At the DFT (PBEsol) level, Zn3Hg3Se5Te [P3m1, #156] shows a G_VRH of 17.17 GPa, a Hill Young's modulus EH of 46.51 GPa, a C11 of 72.56 GPa, a C12 of 41.37 GPa and a C13 of 38.36 GPa.
At the PET-OMat-S (machine-learned potential) level, VTi5C6 [C2/m, #12] shows a G_VRH of 175.8 GPa, a Hill Young's modulus EH of 428.5 GPa, an isotropic Poisson ratio (VRH) of 0.218, a longitudinal acoustic velocity (polycrystalline average) of 9.854 km s⁻¹, a shear sound speed (polycrystalline) of 5.914 km s⁻¹ and an elastic-constant Debye temperature TD of 904.9 K.
According to DFT (PBEsol), ordered Cs0.5Rb0.5H [R-3m, #166] has a G_VRH of 8.32 GPa, a Hill Young's modulus EH of 20.11 GPa, a C11 of 21.58 GPa, a C12 of 5.43 GPa and a C13 of 7.25 GPa.
According to PET-OMAD-S (machine-learned potential), Sn3Ge6Se2S4Te3 [Cm] has a G_VRH of 21.10 GPa, a Hill Young's modulus EH of 53.72 GPa, a frequency of the highest optical mode at Γ in the computed cell of 223.5 cm⁻¹, an E_mix (ref. SnGe2Se2Te and SnGe2S2Te, both P3m1) of 1.752 meV per atom, an isotropic Poisson ratio (VRH) of 0.273 and a longitudinal acoustic velocity (polycrystalline average) of 3.446 km s⁻¹.
At the MACE-MPA-0 (machine-learned potential) level, Sn3Si8Ge [P31m] shows a G_VRH of 32.44 GPa, a Hill Young's modulus EH of 84.21 GPa, a frequency of the highest optical mode at Γ in the computed cell of 399.8 cm⁻¹, an E_mix (ref. SnGe3 and SnSi3, both P3m1) of 4.046 meV per atom, an isotropic Poisson ratio (VRH) of 0.298 and a Vickers hardness predicted by an empirical model of 4.899 GPa.
According to MACE-MPA-0 (machine-learned potential), TiTaNbC3 [I4mm] has a G_VRH of 208.3 GPa, a Hill Young's modulus EH of 514.4 GPa, a C11 of 591.5 GPa, a C12 of 235.4 GPa, a C13 of 146.3 GPa and a C33 of 668.2 GPa.
At the DFT (PBEsol) level, AlGaYN3 [Cc, #9] shows a G_VRH of 66.31 GPa and a Hill Young's modulus EH of 175.5 GPa.
At the PET-OMAD-S+D3(BJ) (machine-learned potential) level, Sb8Se5S7 [Pm] shows a G_VRH of 21.52 GPa, a Hill Young's modulus EH of 55.03 GPa, a frequency of the highest optical mode at Γ in the computed cell of 294.2 cm⁻¹, an E_mix (ref. Sb2Se3 and Sb2S3, both Pnma) of 5.854 meV per atom and an isotropic Poisson ratio (VRH) of 0.279.
At the MACE-MPA-0 (machine-learned potential) level, Zn4Hg3CdSe8 [R3m, #160] shows a G_VRH of 16.61 GPa, a Hill Young's modulus EH of 44.48 GPa, a C11 of 71.16 GPa, a C12 of 32.34 GPa, a C13 of 30.23 GPa and a C33 of 88.42 GPa.
At the PET-OMAD-S (machine-learned potential) level, rock-salt AgBr [Fm-3m, #225] shows a G_VRH of 9.37 GPa, a Hill Young's modulus EH of 26.48 GPa, a C11 of 74.31 GPa, a C12 of 38.92 GPa, a C44 of 5.94 GPa and an isotropic Poisson ratio (VRH) of 0.413. Measurements on AgBr (Fm-3m) find a shear modulus of 8.7 GPa (isotropic-solid value), a Young's modulus of 24.7 GPa, a C11 of 56 GPa (NaCl structure), a C12 of 32.8 GPa (rock salt, single crystal), a C44 of 7.24 GPa (NaCl type, single crystal, 300 K) and a Poisson's ratio of 0.401 (isotropic-solid value).
At the PBE+D3(BJ) level, Zr2S2SeTe [Pm, #6] shows a G_VRH of 22.64 GPa and a Hill Young's modulus EH of 55.29 GPa.
According to PET-OMat-S (machine-learned potential), Cu3Ni4Co3 [P3m1, #156] has a G_VRH of 76.42 GPa, a Hill Young's modulus EH of 200.5 GPa, a C11 of 299.9 GPa, a C12 of 136.8 GPa, a C13 of 99.23 GPa and a C33 of 327.1 GPa.
According to MACE-MPA-0 (machine-learned potential), Hg3SSeBr2 [C2, #5] has a G_VRH of 7.20 GPa and a Hill Young's modulus EH of 19.71 GPa.
At the PET-MAD-S 1.6 (machine-learned potential) level, YB2C2 [P4/mbm, #127] shows a G_VRH of 104.1 GPa, a Hill Young's modulus EH of 261.2 GPa, a C11 of 451.6 GPa, a C12 of 212.7 GPa, a C13 of 71.99 GPa and a C33 of 192.9 GPa. In the lab, YB2C2 (P4/mbm) shows a shear modulus of 87 GPa (polycrystal) and a Young's modulus of 207 GPa (polycrystal).
According to DFT (PBEsol), Sc2GeSiO7 [Cm, #8] has a G_VRH of 58.56 GPa, a Hill Young's modulus EH of 155.2 GPa, an isotropic Poisson ratio (VRH) of 0.325, a longitudinal acoustic velocity (polycrystalline average) of 7.668 km s⁻¹, a shear sound speed (polycrystalline) of 3.906 km s⁻¹ and an elastic-constant Debye temperature TD of 570.7 K.
At the DFT (PBE) level, W2ZnCdO8 [P2, #3] shows a G_VRH of 22.67 GPa and a Hill Young's modulus EH of 63.42 GPa.